Simulation summary

compound	symmetry	case	functional	result	measured
alpha-SnS	Pnma	-	r²SCAN+rVV10	incompressibility 32 GPa	bulk modulus = 38.68 GPa (polycrystal, 97% dense, ultrasonic speeds)
cubic TiHfMgSrO₆	F4̄3m	at a pressure of 8 GPa	PBEsol	cell length a 7.802 angstrom; ρ 6.074 g/cm3; mean NN distance 2.081 angstrom; d_min(O–first shell) 1.899 angstrom; longest center-to-vertex distance in the O coordination polyhedron 2.002 angstrom; relative volume variation -3.936 %	-
InGa3Te4	P3m1	+4.5% biaxial strain in the (0001) plane, other dimensions held	PBE+D3(BJ)	ΔE vs. the undeformed cell 28.38 meV per atom; mean in-plane normal stress in the tension-positive convention 3.006 GPa	-
CoNiC2O6	R-3	-1.6% biaxial strain in the (10-10) plane	PBE	unit-cell edge length c 14.72 angstrom; ρ 4.294 g/cm3; mean NN distance 1.451 angstrom; d_min(Ni–first shell) 2.059 angstrom; longest center-to-vertex distance in the Ni coordination polyhedron 2.096 angstrom; out-of-plane strain normal to (101̄0) 1.178 %	-